Simulation summary

MACE-MPA-0 (machine-learned potential) run on monoclinic SnSi3GeO9 (C2, monoclinic) finished: volume = 12.1 Å³/atom
PET-OMat-S (machine-learned potential) run on triclinic ScTeSe (P1, triclinic) finished: volume = 24.5 Å³/atom
PBEsol run on 15R-ZnS (R3m), -4.5% uniaxial strain along [1-100] finished: volume = 18.9 Å³/atom; vs lab value: unstrained ZnS (15-layer polytype, R3m): volume 19.85 Å³/atom (diffraction)
rigid-ion Morse (force field) run on rhombohedral NiSnO3 (R-3, rhombohedral) finished: volume = 11.3 Å³/atom
PET-MAD-S 1.6 (machine-learned potential) run on orthorhombic InGa2Al2N5 (Imm2, orthorhombic) finished: volume = 11.7 Å³/atom
HSE06 run on tetragonal LaCr2Ge2C (P4/mmm, tetragonal) finished: volume = 16.0 Å³/atom
PET-OMAD-S (machine-learned potential) run on orthorhombic Y2ScRh3Ni3In3 (Imm2, orthorhombic), +1% (010) biaxial strain finished: volume = 16.8 Å³/atom
PBEsol run on hexagonal Zn3In (P63/mmc, hexagonal) finished: volume = 17.2 Å³/atom
SevenNet-0 (machine-learned potential) run on orthorhombic Ni5Sn (Cmmm, orthorhombic) finished: volume = 12.2 Å³/atom
r²SCAN+D3(BJ)-ATM run on monoclinic Ga3GeCN3 (Pm, monoclinic) finished: volume = 11.4 Å³/atom
SevenNet-0+D3(BJ) (machine-learned potential) run on monoclinic Rb2NaTlI4 (P2/m, monoclinic) finished: volume = 43.0 Å³/atom
PET-OMat-S (machine-learned potential) run on hexagonal Ba2Ru (P63mc, hexagonal) (remark: doubtful: it relaxed to a cell whose proportions differ from the given one's by over 8%) finished: volume = 40.9 Å³/atom
PET-OMat-S (machine-learned potential) run on LiBeP (P-6m2) (remark: doubtful: it relaxed to a cell whose proportions differ from the given one's by over 8%) finished: volume = 12.0 Å³/atom; vs lab value: LiBeP (P4/nmm): volume 13.15 Å³/atom (diffraction)
r²SCAN run on orthorhombic KRb3BrCl3F4 (Amm2, orthorhombic) finished: volume = 24.6 Å³/atom
r²SCAN run on rhombohedral KCaI3 (R-3, rhombohedral) finished: volume = 45.3 Å³/atom
HISS run on monoclinic Ta2Nb2Pt (Cm, monoclinic) finished: volume = 17.2 Å³/atom
r²SCAN run on CaAlF6 (Fm-3m) finished: volume = 16.4 Å³/atom
SCAN+rVV10 run on trigonal WNb3Se4Te4 (P3m1, trigonal) finished: volume = 23.9 Å³/atom
r²SCAN run on trirutile MgTa2O6, -3% (001) biaxial strain finished: volume = 10.9 Å³/atom; vs lab value: unstrained MgTa2O6 (P42/mnm): volume 11.38 Å³/atom (diffraction)
OFR2 run on tetragonal MgNiSi (P4/nmm, tetragonal) finished: volume = 14.7 Å³/atom
MACE-MPA-0 (machine-learned potential) run on rhombohedral Cd2Mg5O7 (R3m, rhombohedral) finished: volume = 13.5 Å³/atom
PET-OMat-S (machine-learned potential) run on tetragonal CuGeP2 (I-42d, tetragonal), +2% (001) biaxial strain finished: volume = 19.3 Å³/atom
r²SCAN+D3(BJ)-ATM run on trigonal MoReS3Te (P3m1, trigonal) finished: volume = 19.4 Å³/atom
PET-MAD-S 1.6 (machine-learned potential) run on monoclinic Sc4Se3STe2 (C2, monoclinic) finished: volume = 26.7 Å³/atom
rev-vdW-DF2 run on h-BN, uniaxial [11-20] strain of -0.5% finished: volume = 8.8 Å³/atom; vs lab value: unstrained BN (P63/mmc): volume 9.04 Å³/atom (diffraction)
MACE-MPA-0 (machine-learned potential) run on tetragonal TiNb2CN2 (I4/mmm, tetragonal) finished: volume = 10.7 Å³/atom
r²SCAN run on trigonal Sr2YS3 (P-3m1, trigonal) finished: volume = 24.9 Å³/atom
r²SCAN+D3(BJ) run on HfGe3S2Se6 (Pm) finished: volume = 23.1 Å³/atom
r²SCAN run on orthorhombic Ta6CN5 (Amm2, orthorhombic) finished: volume = 11.5 Å³/atom
PET-OMAD-S (machine-learned potential) run on rhombohedral Ta4Cr (R-3m, rhombohedral) finished: volume = 16.4 Å³/atom
LDA run on D022 TaAl3 (I4/mmm) finished: volume = 15.2 Å³/atom; vs lab value: volume 15.75 Å³/atom (293 K, diffraction)
LAK run on cubic Si3As4 (Fd-3m, cubic) finished: volume = 20.3 Å³/atom